Compound  Space group  System  Theory  Remark  Static dielectric constant  expt.
LiCaH3  Pm-3m  -  DFT-PBEsol  -  22.7  -
ordered Ga$_{0.5}$Al$_{0.5}$P  #156  ε$_{biax}$ = -2% in the (0001) plane  DFT-PBEsol  -  11.4  -
Ba$_{2}$Na$_{2}$O$_{2}$S$_{4}$U  #2  ε$_{biax}$ = +1.5% in the (001) plane  DFT-r2SCAN  -  12.1  -
ordered In$_{0.5}$Ga$_{0.5}$BN$_{2}$  #156  -  DFT-PBEsol  doubtful  14.5  -
beryllium peroxide  #205  -  DFT-PBEsol  -  13.2  -
Li$_{2}$O$_{8}$Ti$_{3}$Zn  #198  ε$_{biax}$ = +0.8% in the (001) plane  DFT-PBEsol  -  31.8  unstrained Li2O8Ti3Zn (alloy, P4332): static permittivity = 25.6 (microwave dielectric measurement)
Ca2Nb2O7  P21  -  DFT-PBEsol  -  37.7  static permittivity = 45 (298 K, approximate, at 50 MHz)
Ca2SrUO6  R-3  -  PBEsol+U+D4  -  12.0  -
NaCaP  F-43m  -  DFT (LDA)  -  10.0  -
AlCuO$_{8}$W$_{2}$  #164  -  DFT-PBEsol  -  11.2  -
Al$_{2}$As$_{3}$In  #44  -  DFT-PBEsol  doubtful  13.2  -
As$_{4}$IrRh$_{3}$Ti$_{4}$  #215  -  DFT-PBEsol  doubtful  26.1  -
Ba$_{2}$Cd$_{2}$Cu$_{2}$O$_{5}$  #12  -  DFT-PBEsol  doubtful  25.1  -
Rb2I3BrF2  I4mm  -  DFT-PBEsol  doubtful  11.6  -
MgO$_{6}$SSr$_{2}$  #225  -  DFT-PBEsol  -  14.3  -
scheelite-type CaMoO4  I41/a  +2% biaxial strain in the (001) plane  DFT-PBEsol  -  12.5  unstrained CaMoO4 (scheelite, tetragonal, I41/a): static permittivity = 10.79 (ceramic, microwave dielectric measurement)